rVV10 run on rhombohedral SnAsS3 (R-3) finished: energy of formation = -0.26 eV/atom
PBEsol+SOC run on Cu2InSbO6 (R3) finished: largest spin moment on one atom = 0.651 μB, largest orbital moment on one atom, in size = 0.077 μB
rSCAN run on cubic YScCdAg (F-43m) finished: density of states within about 0.2 eV of the Fermi level = 0.765 states/eV per atom, mean Fermi velocity = 4.313 10⁵ m/s
LDA run on orthorhombic TiRuGa (Imma), at the lattice parameters of ScRuGa finished: density of states within about 0.2 eV of the Fermi level = 1.212 states/eV per atom
Tersoff (force field) run on rhombohedral ordered Ge0.375Si0.625 (R3m) finished: volume = 21.0 Å³/atom
PBEsol run on hexagonal MoReSi (P-62m) finished: energy of formation = -0.26 eV/atom
optB88-vdW run on orthorhombic WBiO4 (Pnc2) finished: density of states within about 0.4 eV of the Fermi level = 0.279 states/eV per atom
LAK run on orthorhombic GeTe (Cmcm) finished: density of states within about 0.2 eV of the Fermi level = 0.143 states/eV per atom
SevenNet-0 (machine-learned potential) run on tetragonal BaCdTiSe4 (P4/nbm) finished: volume = 32.5 Å³/atom
r2SCAN run on tetragonal CrNi2Ag (P4/mmm), at 5 gigapascals finished: density of states within about 0.2 eV of the Fermi level = 0.823 states/eV per atom, mean Fermi velocity = 3.458 10⁵ m/s
HSE06 run on CdLa3O (Pm-3m) finished: lowest optical phonon at the zone centre (negative if imaginary) = 74.54 cm⁻¹
BEEF-vdW run on LiSbS2 (Pnma) (remark: doubtful) finished: hole mass (harmonic mean over directions) = 1.234 m_e
PET-OMAD-S (machine-learned potential) run on tetragonal BaPt2Zn2 (I4/mmm), shear strain of +1.12% between the [100] and [001] directions (remark: without LO-TO splitting) finished: top optical phonon = 178 cm-1
HSE06 run on SrAsH (P21/m), +0.8% biaxial strain in the (010) plane finished: calculated smallest direct gap = 1.401 eV, energy relative to the unstrained cell = 0.583 meV/atom, mean in-plane stress, positive in tension = 0.517 GPa
r²SCAN+rVV10+SOC run on 1T-TiTe2 (P-3m1) finished: volume = 27.3 Å³/atom; vs experiment: volume = 26.76 Å³/atom (diffraction)
PBEsol+DMFT run on cubic CoSnSb (F-43m) finished: largest lasting moment of a d shell in the paramagnet = 0.134 μB, largest instantaneous moment of a d shell = 1.338 μB, mass enhancement of the quasiparticles = 1.274
LDA run on NiAs-type NbS (remark: without LO-TO splitting) finished: top optical phonon = 407 cm-1
HSE06 run on trigonal SrMn2Bi2 (P-3m1), at the lattice parameters of CaMn2Bi2 finished: density of states within about 0.2 eV of the Fermi level = 0.051 states/eV per atom, spin polarisation near the Fermi level = -42.32 %, largest spin moment on one atom = 4.712 μB
r²SCAN+SOC run on Cu3Au-type Ni3In, [001] axis strained uniaxially by -2.4% finished: net moment = 0.23 μB/atom
r²SCAN+rVV10 run on CrGaS3 (Cmc21) finished: density = 3.750 g/cm³, mean distance to the nearest neighbour = 2.284 Å, lattice constant a = 3.597 Å, lattice constant b = 18.32 Å, lattice constant c = 5.857 Å, mean distance from Ga to its 4 nearest neighbours = 2.271 Å
rVV10 run on monoclinic ordered Pb2CdS1.5Se1.5 (C2/m) (remark: doubtful: it includes the strain energy of another functional's geometry) finished: energy of formation = -0.59 eV/atom
optB88-vdW run on trigonal Zr3Se4Te2 (P3m1) finished: density of states within about 0.2 eV of the Fermi level = 0.229 states/eV per atom
r2SCAN run on orthorhombic ordered HgSe0.75S0.25 (Amm2), -4.5% [010] uniaxial strain, lateral dimensions fixed (remark: without LO-TO splitting) finished: top optical phonon = 253 cm-1
HISS run on GeS2 (I-42d), +1.5% biaxial strain in the (001) plane finished: calculated band gap = 4.38 eV; vs experiment: unstrained GeS2 (phase not stated): band gap = 3.4 eV